Q: What does hybrid DFT (HSE06) give for Tl₂SeCl₄Br₂ [#139] (-1.5% biaxial strain in the (001) plane)?
A: The strain along the (001) plane normal is 1.410 %.

Task: estimate the DD-RSH-CAM result for InNbO4 [P2/c] (+1% biaxial strain in the (001) plane).
Answer: computed band gap Eg 5.77 eV

Q: What does DFT (r2SCAN) give for Ca₂PH [#129]?
A: The average electron effective mass is 0.62 m_0.

Q: What does hybrid DFT (HSE06) give for Cs₂NaZnF₆ [#225]?
A: The volume is 17.1 A^3/atom.

Task: estimate the TM result for CrWN2 [Cm] (-1.5% biaxial strain in the (001) plane).
Answer: computed band gap Eg 0.00 eV

Q: What does rev-vdW-DF2 give for ZnTe [#62]?
A: The D_calc is 5.469 g/cm^3, the nearest-neighbor distance averaged over all atoms is 2.614 Å, the length of lattice vector a is 8.978 Å, the b is 4.274 Å, the unit-cell parameter c is 6.108 Å and the ⟨d⟩ from the Zn site to its 3 NNs is 2.623 Å.
As measured, ZnTe (zincblende, F-43m) has a density of 5.636 g/cm³.

Q: What does WC give for AgCu [#123] (-2.25% uniaxial strain along [110], other dimensions held)?
A: The computed band gap Eg is 0.00 eV.

Q: What does PET-OMAD-S (machine-learned potential) give for ordered In₀.₃₇₅Ga₀.₅Al₀.₁₂₅As [#6]?
A: The G_VRH is 30.66 GPa, the Hill-averaged Young's modulus is 78.46 GPa, the Poisson's ratio νH in the Hill approximation is 0.280, the empirical Vickers hardness estimate is 4.629 GPa, the longitudinal sound velocity vl (polycrystalline) is 4.377 km/s and the shear sound speed (polycrystalline) is 2.421 km/s.

Task: estimate the DFT (r2SCAN) result for YFeC₂ [#129] (remark: doubtful).
Answer: bulk modulus K 139 GPa

Q: What does DFT-PBEsol give for VRh [#51]?
A: The volume is 13.3 A^3/atom.
Experimentally, VRh (P4/mmm) has a volume of 13.58 Å³/atom (diffraction).

Task: estimate the DFT-PBEsol result for ordered Rb₀.₅Na₀.₅BiTi₂O₆ [#38].
Answer: computed Eg (direct) 2.404 eV

Task: estimate the DFT (r2SCAN) result for MoMn₂Al₅ [#139] (-4.5% uniaxial strain along [100]).
Answer: volume 14.0 A^3/atom